{"formula": "Ag2HfCl6", "sg": "P-31m", "xc": "r2SCAN+rVV10", "calculated direct band gap [eV]": 3.00, "bandgap calculated with spin–orbit coupling (SOC) [eV]": 2.86}
{"formula": "Ca₅VO₆", "sg": "C2/m", "xc": "r2SCAN+U", "calculated direct band gap [eV]": 2.41}
{"formula": "RuSe₂", "sg": "P2₁/m", "xc": "r2SCAN+rVV10", "calculated direct band gap [eV]": 0.40}
{"formula": "AgAlTe2", "sg": "I-42d", "xc": "r2SCAN+rVV10", "calculated direct band gap [eV]": 1.71, "bandgap calculated with spin–orbit coupling (SOC) [eV]": 1.55, "measured": "band gap 2.2 eV (chalcopyrite), band gap 2.27 eV (300 K, room-temperature measurement quoted from Tell et al.)"}
{"formula": "LaCuO₂", "sg": "P6₃/mmc", "xc": "r2SCAN meta-GGA", "calculated direct band gap [eV]": 2.76}
{"formula": "GdInI₆", "sg": "C2", "xc": "r2SCAN+rVV10", "calculated direct band gap [eV]": 1.93, "bandgap calculated with spin–orbit coupling (SOC) [eV]": 1.54}
{"formula": "GeₓPb₁₋ₓTe (x = 0.629)", "sg": "R3m", "case": "substitutionally disordered alloy", "xc": "HSE06 hybrid DFT", "calculated direct band gap [eV]": 1.21, "calculated bowing constant of the band gap [eV]": -0.33}
{"formula": "CrN", "sg": "Cmcm", "xc": "r2SCAN meta-GGA", "calculated direct band gap [eV]": 1.32}
{"formula": "Ba7Ta3O15", "sg": "P1", "xc": "r2SCAN meta-GGA", "calculated direct band gap [eV]": 0.92, "bandgap calculated with spin–orbit coupling (SOC) [eV]": 0.86}
{"formula": "PtSeS", "sg": "R-3m", "xc": "r2SCAN+rVV10", "calculated direct band gap [eV]": 1.01, "bandgap calculated with spin–orbit coupling (SOC) [eV]": 0.75}
{"formula": "ideal β-cristobalite SiO₂", "xc": "r2SCAN meta-GGA", "calculated direct band gap [eV]": 6.05, "measured": "SiO2 (P42/mnm): optical gap 8.75 eV (single crystal, 290 K, optical absorption threshold)"}
{"formula": "In2Si2O7", "sg": "C2/m", "xc": "r2SCAN meta-GGA", "calculated direct band gap [eV]": 3.63}